At the r²SCAN level, VRuAs (F-43m, cubic) shows a mean atomic volume of 15.8 Å^3/atom. At the r²SCAN level, Cu3NiAl4Se8 (P-4, tetragonal) shows a mean atomic volume of 21.6 Å^3/atom. According to r2SCAN+rVV10, MgPNS2 (Pna21, orthorhombic) has a mean atomic volume of 18.1 Å^3/atom. According to HSE06+D3, Sc2TiSb2S8 (C2/m) has a mean atomic volume of 22.9 Å^3/atom. According to r²SCAN, NbGe6 (C2, monoclinic) has a mean atomic volume of 20.7 Å^3/atom. According to r²SCAN, Gd2HfO5 (Cmcm, orthorhombic) has a mean atomic volume of 16.0 Å^3/atom. At the r²SCAN level, Ta24Os5Au3 (P4/mmm, tetragonal) shows a mean atomic volume of 17.0 Å^3/atom. At the r2SCAN+U+rVV10 level, Fe2OCl4 (C2/m, monoclinic) shows a mean atomic volume of 21.4 Å^3/atom. At the rev-vdW-DF2 level, In2Sb2S (R-3m) shows a mean atomic volume of 36.7 Å^3/atom. At the r2SCAN+rVV10 level, Rb2PbLa6SnTe6 (Fm-3m, cubic) shows a mean atomic volume of 36.3 Å^3/atom. According to r2SCAN+U, NiCoIr2O6 (Pmn21) has a mean atomic volume of 10.2 Å^3/atom. At the r²SCAN level, HfTaN3 (R3c, rhombohedral) shows a mean atomic volume of 12.0 Å^3/atom. According to r²SCAN, Sr2Y2Se5 (C2/m, monoclinic) (without spin polarization) has a mean atomic volume of 30.0 Å^3/atom. At the r2SCAN+rVV10 level, CuInSn2SiN4 (P21/c) shows a mean atomic volume of 14.2 Å^3/atom. Measurements on Ga2S3 (Cc) find a volume of 21.34 Å³/atom (294 K, diffraction). According to r2SCAN+rVV10, Ga2S3 (Imm2, orthorhombic) (without spin polarization) has a mean atomic volume of 21.4 Å^3/atom. At the r2SCAN+U level, LiMn2Fe3O8 (P43212) shows a mean atomic volume of 10.4 Å^3/atom. According to r²SCAN, Lu2ZrO5 (P-1, triclinic) has a mean atomic volume of 13.1 Å^3/atom. At the r²SCAN level, Li2PtCu (Fm-3m) shows a mean atomic volume of 12.2 Å^3/atom. At the r2SCAN+rVV10 level, Ca38Mn7Bi15N15 (P4/mmm, tetragonal) shows a mean atomic volume of 21.8 Å^3/atom. At the r²SCAN level, TlAuSe (Cmcm) shows a mean atomic volume of 29.6 Å^3/atom. At the r2SCAN+U level, BaMnTaO5 (P-1) shows a mean atomic volume of 13.4 Å^3/atom. According to r2SCAN+rVV10, Ti2MoAs5 (Cm) has a mean atomic volume of 17.5 Å^3/atom. At the r2SCAN+rVV10 level, RhC2O5 (P21/c) shows a mean atomic volume of 11.9 Å^3/atom. According to r²SCAN, Sr2TiSiO6 (P212121) has a mean atomic volume of 14.2 Å^3/atom. At the r2SCAN+rVV10 level, Fe2HfSe4 (C2/m, monoclinic) shows a mean atomic volume of 19.9 Å^3/atom. According to r²SCAN, SrMoSiO6 (P1, triclinic) has a mean atomic volume of 14.0 Å^3/atom. According to r²SCAN, Ag3ZnO2 (P31m, trigonal) has a mean atomic volume of 14.2 Å^3/atom. At the r²SCAN level, Ti5Mn4SnH4 (Cmmm) shows a mean atomic volume of 12.2 Å^3/atom. According to r2SCAN+U, Ba2BiCoO5 (P-1, triclinic) has a mean atomic volume of 17.0 Å^3/atom. At the r²SCAN level, Li2C2O4·8H2O (P-1, triclinic) shows a mean atomic volume of 7.4 Å^3/atom. At the r²SCAN level, Li4SeO5 (C2/c, monoclinic) shows a mean atomic volume of 9.6 Å^3/atom. According to r2SCAN+rVV10, OsSb2O7 (Cc, monoclinic) has a mean atomic volume of 11.6 Å^3/atom.